1. ordered Si₀.₅Ge₀.₂₅Sn₀.₂₅ (R3m): rVV10 (remark: without LO-TO splitting) top zone-centre optical mode 363 cm^-1
2. Al4PAs2Sb (Pmm2), +0.5% uniaxial strain along [001]: GGA-PBEsol total energy per atom referenced to zero strain 0.117 meV atom⁻¹, σ (uniaxial, tension positive) 0.337 GPa
3. Bi1 In1 La1 O6 Sc1 (Pm): rSCAN (remark: doubtful: it includes the strain energy of another functional's geometry) heat of formation -2.51 eV/atom
4. PbZrO3 (I4/m): PBEsol+U electron effective mass m* 0.41 m₀
5. Ag2Cu3NiSn2 (Pm): MACE-MPA-0 (machine-learned potential) Voigt–Reuss–Hill shear modulus 25.66 GPa, aggregate Young's modulus Y (VRH) 70.51 GPa
6. ordered Al₀.₇₅Ga₀.₂₅N (Pm3̄m), (001) plane strained biaxially by +0.75%: LAK calculated electronic band gap 2.79 eV; vs expt.: Al0.75Ga0.25N (alloy, P63mc): band gap = 5.2 eV (film, doped, 295 K, photoluminescence)
7. La1 O2 Rb1 (R3̄m), pressurized to 10 GPa: AM05 atomic volume 20.4 Å³ per atom; vs expt.: La1 O2 Rb1 (R-3m) at ambient pressure: volume = 19.82 Å³/atom (diffraction)
8. ordered In₀.₅Ga₀.₅N (P3m1), pressurized to 8 GPa: PET-MAD-S 1.6 (machine-learned potential) atomic volume 12.8 Å³ per atom
9. Ga1 N2 Y1 (P3m1): GGA-PBE electron effective mass m* 0.13 m₀
10. Be1 Cr1 Dy3 S7 (P6₃): GGA-PBE lattice parameter a 9.561 Å, cell length c 6.019 Å
11. Ir4 Zn1 Zr1 (F4̄3m): DFT-LDA heat of formation -0.27 eV/atom
12. Ba1 K2 S2 (P3̄m1): GGA-PBE Voigt–Reuss–Hill shear modulus 12.96 GPa, aggregate Young's modulus Y (VRH) 33.14 GPa, single-crystal elastic constant C11 44.95 GPa, single-crystal elastic constant C12 18.83 GPa, single-crystal elastic constant C13 17.79 GPa
13. ordered Sn₀.₅Ge₀.₅Te (Pm): revPBE heat of formation -0.17 eV/atom
14. Bi1 C2 Ta1 (R3m): PET-OMat-S+D3(BJ) (machine-learned potential) lowest ω_opt(Γ) (< 0 if imaginary) 50.62 cm^-1
15. ordered Sn₀.₇₅Ge₀.₂₅O₂ (Pmmm), (001) plane strained biaxially by -0.5%: PET-OMat-S (machine-learned potential) total energy per atom referenced to zero strain 0.982 meV atom⁻¹, direction-averaged in-plane stress σ_ip (positive for tension) -2.617 GPa
16. Li1 Zn1 (Pm3̄m): LAK heat of formation -0.14 eV/atom
17. C1 N1 Zr2 (P4/mmm): MACE-MPA-0 (machine-learned potential) atomic volume 12.6 Å³ per atom
18. Li2 Nb1 O6 Ta1 (R3̄), (0001) plane strained biaxially by +3%: GGA-PBEsol (remark: doubtful) hole eff. mass (directional harmonic avg.) 1.868 m₀
19. Br2 Cd3 Cl2 F2 (Fmmm): GGA-PBEsol lowest ω_opt(Γ) (< 0 if imaginary) -32.00 cm^-1, average electronic part of the relative permittivity 3.152
20. Nb1 S6 Sn1 Zr1 (P3m1): GGA-PBE ρ_calc 4.258 g/cm³, ⟨d_NN⟩ 2.557 Å, lattice parameter a 4.478 Å, cell length c 11.12 Å, average distance from the Nb site to its 8 nearest neighbors 2.588 Å
21. Mo1 N2 Zr1 (Pnnm): r²SCAN (remark: doubtful: it includes the strain energy of another functional's geometry) heat of formation -1.06 eV/atom
22. Hf1 O2 (Pca2₁): LAK hole eff. mass (directional harmonic avg.) 1.971 m₀
23. trigonal Ge₂Sb₂Te₅, (0001) plane strained biaxially by -1.6%: rVV10 (remark: without LO-TO splitting) top zone-centre optical mode 163 cm^-1; vs expt.: unstrained Ge2Sb2Te5 (alloy, P-3m1): highest zone-centre phonon = 173.4 cm⁻¹ (Raman scattering at 633 nm)
24. fct CoPt, ferromagnetic order: rSCAN total magnetic moment per atom 1.27 μB/atom; vs expt.: CoPt (P4/mmm): net moment = 1.2 μB/atom
25. Co1 Ge1 Ir1 Si1 (Pmn2₁): GGA-PBEsol heat of formation -0.47 eV/atom
26. AuCuSb (Pmm2), -1.5% biaxial strain in the (001) plane, other dimensions held: GGA-PBEsol density of states N(E) averaged over approximately E_F ± 0.2 eV 0.359 states/eV per atom, total energy per atom referenced to zero strain 5.609 meV atom⁻¹, direction-averaged in-plane stress σ_ip (positive for tension) -3.371 GPa
27. Ba1 Ca1 O6 Ti2 (Amm2), -1.5% (001) biaxial strain, out-of-plane dimension fixed: PET-MAD-S 1.6 (machine-learned potential) total energy per atom referenced to zero strain 6.942 meV atom⁻¹, direction-averaged in-plane stress σ_ip (positive for tension) -6.309 GPa
28. Al1 B5 N6 (P31m): GGA-PBE electron effective mass m* 0.46 m₀
29. Sn1 Ta1 Te4, freestanding sheet, +2% in-plane biaxial strain: PET-OMAD-S (machine-learned potential) (remark: without LO-TO splitting) top zone-centre optical mode 175 cm^-1
30. Cd1 Ni1 O4 Zn2 (Amm2): WC density of states N(E) averaged over approximately E_F ± 0.2 eV 0.299 states/eV per atom, spin polarization near E_F -94.08 %, maximum site-projected spin moment 1.602 μB
31. CaC2-type BaO₂: PET-MAD-S 1.6 (machine-learned potential) atomic volume 16.5 Å³ per atom; vs expt.: volume = 16.52 Å³/atom (diffraction)
32. Bi1 Fe3 Ga1 Y1 (P6̄m2), under uniaxial strain of -1.5% in the [11̄00] direction: SevenNet-0 (machine-learned potential) atomic volume 17.7 Å³ per atom